Calculated properties

We ran MACE-MPA-0 (machine-learned potential) on MgCN2 in No. 166 (-0.5% biaxial strain parallel to (11-20)) and found that its volume is 11.4 Å³ per atom. We ran r2SCAN meta-GGA on GaFeV2 in No. 40 and found that its formation energy is -0.14 eV per atom. When Ti6NbAl5 in Cmmm (+1.6% biaxial strain in the (010) plane) is calculated with HSE06 hybrid DFT, the density of states within about 0.4 eV of the Fermi level is 0.553 states/eV per atom, the energy relative to the unstrained cell is 6.563 meV/atom and the mean in-plane stress, positive in tension is 3.881 GPa. We ran DFT (PBEsol) on Cu10AlIn in P-62m (-1% biaxial strain in the (0001) plane) and found that its volume is 12.2 Å³ per atom. We ran r2SCAN meta-GGA on NiCoGe2Si2 in No. 160 (at a pressure of 7.5 GPa) and found that its volume is 13.1 Å³ per atom. When Nb2Ta2Ti2C3 in No. 12 (ε_[100] = -1.5%, uniaxial) is calculated with DFT (PBEsol), the density of states within about 0.2 eV of the Fermi level is 0.445 states/eV per atom, the energy relative to the unstrained cell is 1.427 meV/atom and the uniaxial stress, positive in tension is -2.340 GPa. We ran TPSS on Bi3KCs in No. 69 (remark: doubtful: it includes the strain energy of another functional's geometry) and found that its formation energy is -0.29 eV per atom. We ran r2SCAN meta-GGA on KNbS2 in P-6m2 and found that its volume is 20.2 Å³ per atom. Experiment gives KNbS2 (P63/mmc) a volume of 19.65 Å³/atom (diffraction). When CuN3 in No. 141 (at a pressure of 2 GPa) is calculated with DSH, the theoretical band gap is 2.48 eV. When CuN3 (I41/a) at ambient pressure is measured, the band gap is 4.17 eV. We ran vdW-DF2 on Ir2RhTe8 in P-1 and found that its volume is 29.6 Å³ per atom. When Ni3Fe4 in No. 139 (ε_[001] = -1.2%, uniaxial) is calculated with PET-OMat-S (machine-learned potential), the volume is 11.3 Å³ per atom. We ran DFT (PBEsol) on AlNiCo in No. 107 and found that its magnetocrystalline anisotropy per volume (positive for an easy axis) is -1.112 MJ/m³, its orbital moment of the most magnetic element is 0.028 μB, its Poisson's ratio (Hill average) is 0.343, its longitudinal speed of sound in a polycrystal is 6.162 km/s, its transverse speed of sound in a polycrystal is 3.010 km/s and its elastic Debye temperature is 450.6 K. We ran SevenNet-l3i5 (machine-learned potential) on MgAg6Al in P4/mmm and found that its shear modulus (Hill average) is 17.43 GPa, its Young's modulus (Hill average) is 49.04 GPa, its elastic constant C11 is 116.1 GPa, its elastic constant C12 is 68.22 GPa, its elastic constant C13 is 78.86 GPa and its elastic constant C33 is 102.9 GPa. When Sn2Pb2SeTe3 in No. 12 is calculated with r2SCAN meta-GGA, the lattice constant a is 14.93 Å, the lattice constant b is 4.504 Å, the lattice constant c is 7.783 Å, the density is 7.178 g/cm³, the mean distance to the nearest neighbour is 3.121 Å and the β of the conventional cell is 99.98 °. We ran PET-OMAD-S (machine-learned potential) on HfScSb in No. 129 and found that its elastic constant C44 is 32.03 GPa, its Poisson's ratio (Hill average) is 0.351, its longitudinal speed of sound in a polycrystal is 3.847 km/s, its transverse speed of sound in a polycrystal is 1.841 km/s and its elastic Debye temperature is 219.4 K. When CdZn4La6Si in No. 65 is calculated with PET-MAD-S 1.6 (machine-learned potential), the lowest optical phonon at the zone centre (negative if imaginary) is -27.59 cm⁻¹.